HfTa2Nb2N5 (space group R-3m) was studied in vdW-DF-cx, where its mean density of states in a window of roughly ±0.2 eV centred on EF equals 0.414 states/eV per atom.
Au4NI (space group I-4m2) was studied in r²SCAN, where its mean density of states in a window of roughly ±0.2 eV centred on EF equals 0.136 states/eV per atom.
antiperovskite Fe3RhN (space group Pm-3m) (-1% biaxial strain in the (001) plane) was studied in r²SCAN, where its mean density of states in a window of roughly ±0.2 eV centred on EF equals 0.628 states/eV per atom, its near-EF spin polarization equals -75.81 % and its maximum local spin moment equals 2.937 Bohr magnetons.
Ge2SbGaTe5 (space group P3m1) was studied in WC, where its mean density of states in a window of roughly ±0.2 eV centred on EF equals 0.297 states/eV per atom.
gadolinium monobismuthide (GdBi) (space group Fm-3m) (+1.6% biaxial strain in the (111) plane) was studied in GGA-PBEsol (remark: doubtful: the average over energy may be far from the value at the Fermi level itself, and can even change the other way), where its mean density of states in a window of roughly ±0.2 eV centred on EF equals 0.215 states/eV per atom, its ⟨vF⟩ equals 3.611 10⁵ m/s and its near-EF spin polarization equals -18.71 %.
PtAg (space group P4/mmm) was studied in r²SCAN, where its mean density of states in a window of roughly ±0.2 eV centred on EF equals 0.519 states/eV per atom.
L21 VCo2Si was studied in WC, where its mean density of states in a window of roughly ±0.2 eV centred on EF equals 0.978 states/eV per atom, its ⟨vF⟩ equals 1.854 10⁵ m/s, its near-EF spin polarization equals 37.81 % and its maximum local spin moment equals 0.977 Bohr magnetons.
Al2SbI (space group P-6m2) (on the lattice of Ga2SbI) was studied in r²SCAN+rVV10, where its mean density of states in a window of roughly ±0.2 eV centred on EF equals 0.472 states/eV per atom.
rock-salt scandium monosulphide (space group Fm-3m) was studied in LDA, where its mean density of states in a window of roughly ±0.2 eV centred on EF equals 0.509 states/eV per atom and its ⟨vF⟩ equals 7.472 10⁵ m/s.
InGa4P2Sb3 (space group R3m) (-1.5% biaxial strain in the (0001) plane) was studied in GGA-PBEsol, where its mean density of states in a window of roughly ±0.2 eV centred on EF equals 0.030 states/eV per atom, its strain energy equals 5.143 meV per atom and its average in-plane stress (tensile positive) equals -2.062 GPa.
BaYMn2O5 (space group P4/mmm) (spins ferromagnetic) was studied in GGA-PBEsol, where its mean density of states in a window of roughly ±0.2 eV centred on EF equals 0.288 states/eV per atom, its near-EF spin polarization equals 9.03 % and its maximum local spin moment equals 3.546 Bohr magnetons. When BaYMn2O5 (P4/nmm) is measured, the ordered moment is 2.91 μB (for Mn, powder neutron diffraction).
chromium tetraboride (CrB4) (space group Immm) was studied in revTPSS, where its mean density of states in a window of roughly ±0.2 eV centred on EF equals 0.097 states/eV per atom.
Within GGA-PBEsol, Pb2TiNbO6 (space group Pmm2) is found to have a mean density of states in a window of roughly ±0.2 eV centred on EF of 0.241 states/eV per atom.
Sb4PAs3 (space group Pmm2) (on the lattice of In4PAs3) was studied in GGA-PBEsol, where its mean density of states in a window of roughly ±0.2 eV centred on EF equals 0.510 states/eV per atom.
Within r²SCAN, VW3 (space group Cmmm) is found to have a mean density of states in a window of roughly ±0.2 eV centred on EF of 0.461 states/eV per atom and a ⟨vF⟩ of 6.089 10⁵ m/s.
Within r²SCAN+SOC, LaIrSi3 (space group I4mm) (-3% biaxial strain in the (001) plane, other dimensions held) is found to have a mean density of states in a window of roughly ±0.2 eV centred on EF of 0.274 states/eV per atom, a strain energy of 32.23 meV per atom and an average in-plane stress (tensile positive) of -10.14 GPa.
BFN (Ba2FeNbO6) (space group P4/mmm) (+0.8% biaxial strain in the (001) plane) was studied in GGA-PBEsol, where its mean density of states in a window of roughly ±0.2 eV centred on EF equals 0.263 states/eV per atom, its near-EF spin polarization equals -42.35 %, its maximum local spin moment equals 3.405 Bohr magnetons, its strain energy equals 1.438 meV per atom and its average in-plane stress (tensile positive) equals 2.358 GPa.
Within LDA, Ba2AgAuSb2 (space group P-6m2) (remark: doubtful) is found to have a mean density of states in a window of roughly ±0.2 eV centred on EF of 0.056 states/eV per atom.
ordered Ge1.5Si0.5C (space group P3m1) was studied in GFN1-xTB (tight binding), where its mean density of states in a window of roughly ±0.2 eV centred on EF equals 0.531 states/eV per atom.
Within LAK, Lu2SiGe (space group Pmn21) is found to have a mean density of states in a window of roughly ±0.2 eV centred on EF of 0.348 states/eV per atom.
Zr3O (space group R-3c) (+1.5% uniaxial strain along [0001]) was studied in GGA-PBE (remark: doubtful), where its mean density of states in a window of roughly ±0.2 eV centred on EF equals 0.442 states/eV per atom.
Within GGA-PBE, CaAg (space group Cmcm) (+1% biaxial strain in the (001) plane, other dimensions held) is found to have a mean density of states in a window of roughly ±0.2 eV centred on EF of 0.596 states/eV per atom, a ⟨vF⟩ of 5.560 10⁵ m/s, a strain energy of 1.100 meV per atom and an average in-plane stress (tensile positive) of 0.727 GPa.
Within PBEsol+D3(BJ), Mg3ZnSe4 (space group Pm-3m) (remark: doubtful) is found to have a mean density of states in a window of roughly ±0.2 eV centred on EF of 0.057 states/eV per atom.
AlB2-type NbB2 (space group P6/mmm) was studied in vdW-DF-cx, where its mean density of states in a window of roughly ±0.2 eV centred on EF equals 0.331 states/eV per atom and its ⟨vF⟩ equals 8.315 10⁵ m/s.
Within GGA-PBEsol, SnGeP2 (space group I-42d) is found to have a mean density of states in a window of roughly ±0.2 eV centred on EF of 0.276 states/eV per atom.
Si2CGe (space group R3m) was studied in RPBE, where its mean density of states in a window of roughly ±0.2 eV centred on EF equals 0.084 states/eV per atom.
Within r²SCAN, tetragonal Nb4N3 is found to have a mean density of states in a window of roughly ±0.2 eV centred on EF of 0.373 states/eV per atom.
Ni2Ge (space group P63/mmc) (+3% uniaxial strain along [0001], other dimensions held) was studied in GGA-PBEsol, where its mean density of states in a window of roughly ±0.2 eV centred on EF equals 0.629 states/eV per atom, its strain energy equals 8.908 meV per atom and its applied uniaxial stress (σ > 0 for tension) equals 8.216 GPa.
Within SCAN, CuSnO2 (space group P4/nmm) is found to have a mean density of states in a window of roughly ±0.2 eV centred on EF of 0.343 states/eV per atom.
Within AM05, rock-salt tin monoarsenide (space group Fm-3m) (remark: doubtful) is found to have a mean density of states in a window of roughly ±0.2 eV centred on EF of 0.332 states/eV per atom.
Within r²SCAN, face-centered cubic platinum is found to have a mean density of states in a window of roughly ±0.2 eV centred on EF of 1.785 states/eV per atom and a ⟨vF⟩ of 4.239 10⁵ m/s.
Within optB86b-vdW, MnFeCo2Ni4 (space group Pmm2) (+4.5% shear strain between [010] and [001]) is found to have a mean density of states in a window of roughly ±0.2 eV centred on EF of 0.989 states/eV per atom, a near-EF spin polarization of -9.90 % and a maximum local spin moment of 2.972 Bohr magnetons.